| Formula | Space group | Case | measured | Functional | Cell volume per atom [Å^3/atom] |
|---|---|---|---|---|---|
| Sc2SbBi | P63/mmc, hexagonal | under 2 GPa | - | r2SCAN | 25.8 |
| Ti2Nb3Fe | R-3m | - | - | PBEsol | 16.6 |
| YNi2Ge | R-3m | - | - | r2SCAN | 16.5 |
| Sc2S | P4/nmm, tetragonal | biaxially strained by +1.5% in the (100) plane | - | r²SCAN+D3(BJ) | 20.5 |
| HfRuRhGa | F-43m | - | - | TPSS | 15.1 |
| AlCd2AuS4 | I-42m, tetragonal | - | - | r²SCAN+rVV10+SOC | 22.7 |
| CaCsCO3F | P-6m2, hexagonal | - | CaCsCO3F (P-62m): volume 16.19 Å³/atom (293 K, diffraction) | SevenNet-0 (machine-learned potential) | 16.8 |
| SnGe | F-43m, cubic | - | - | GFN1-xTB (tight binding) | 28.3 |